Simulation summary

- zircon-type lutetium(III) phosphate, under 5 GPa: PBE0@PBE theoretical VBM–CBM gap 9.04 eV [observed: LuPO4 (I41/amd) at ambient pressure: band gap 8.27 eV (approximate)]
- VAl (P-6m2), +3% biaxial strain in the (0001) plane: GGA-PBEsol minimum optical phonon frequency ω_min at the Γ point (imaginary modes negative) 203.4 1/cm
- Ba3SeSi (P3m1, trigonal): GGA-PBE minimum optical phonon frequency ω_min at the Γ point (imaginary modes negative) 24.20 1/cm
- thallium(I) pertechnetate (I41/a, tetragonal): GGA-PBEsol stiffness matrix element C13 18.82 GPa, stiffness matrix element C33 33.48 GPa, stiffness matrix element C44 10.97 GPa, Voigt-Reuss-Hill Poisson ratio ν_VRH 0.345, longitudinal acoustic velocity (polycrystalline average) 2.483 km s⁻¹, shear sound speed (polycrystalline) 1.209 km s⁻¹
- KLaO4Ti (P4/nmm, tetragonal), under 7.5 GPa: LDA volume 12.8 A^3/atom [observed: KLaO4Ti (P4/nmm) at ambient pressure: volume 14.20 Å³/atom (298 K, diffraction)]
- hexagonal boron nitride: r²SCAN+rVV10 volume 8.8 A^3/atom [observed: volume 9.04 Å³/atom (diffraction)]
- AlBNP (P-6m2, hexagonal), -2% uniaxial deformation along [11-20]: PBE+D3 (remark: doubtful: the gap is so narrow that the bands may be crossed or inverted) theoretical VBM–CBM gap 0.12 eV
- face-centered cubic gold: GGA-PBEsol unit cell dimension a 4.103 angstrom, mass per unit volume 18.93 g cm⁻³, nearest-neighbor distance averaged over all atoms 2.902 angstrom [observed: a = 4.08 Å (fcc), density 19.3 g/cm³ (native gold)]
- C2NbV (P4/mmm, tetragonal): LDA (remark: doubtful: it includes the strain energy of another functional's geometry) relative energy E_rel (reference: R-3m ordering) 42.49 meV per atom
- elemental cadmium (Fm-3m, cubic): GGA-PBEsol mass per unit volume 8.904 g cm⁻³, nearest-neighbor distance averaged over all atoms 3.095 angstrom, unit cell dimension a 4.377 angstrom, average distance from the Cd site to its 12 nearest neighbors 3.095 angstrom [observed: Cd (hexagonal, P63/mmc): density 8.65 g/cm³ (298 K)]
- C4CrNbTa2V2 (Pm, monoclinic): GGA-PBE net spin moment 0.03 μ_B/atom
- GeO2Pb (Cm, monoclinic): LDA (remark: doubtful) harmonic average of the effective mass of holes over crystal directions 2.240 m0
- C4Si2Ta3Ti3 (P3m1, trigonal), biaxially strained by -1.6% in the (0001) plane: PET-OMat-S (machine-learned potential) energy difference ΔE with respect to the unstrained lattice 7.776 meV per atom, average in-plane normal stress (+ tensile, − compressive) -6.393 GPa
- Hf2O6PbSn (Amm2, orthorhombic), biaxially strained by -1% in the (010) plane: LDA harmonic average of the effective mass of holes over crystal directions 0.515 m0, energy difference ΔE with respect to the unstrained lattice 2.329 meV per atom, average in-plane normal stress (+ tensile, − compressive) -2.477 GPa
- Hf2MgO6Zn (R3, rhombohedral), using the MgZnGe2O6 cell parameters: GGA-PBEsol stiffness matrix element C33 348.7 GPa, stiffness matrix element C44 82.42 GPa, Voigt-Reuss-Hill Poisson ratio ν_VRH 0.394, longitudinal acoustic velocity (polycrystalline average) 6.524 km s⁻¹, shear sound speed (polycrystalline) 2.729 km s⁻¹, Debye temperature ΘD from the average sound velocity 428.6 K
- wurtzite aluminium nitride: GGA-PBEsol minimum optical phonon frequency ω_min at the Γ point (imaginary modes negative) 233.4 1/cm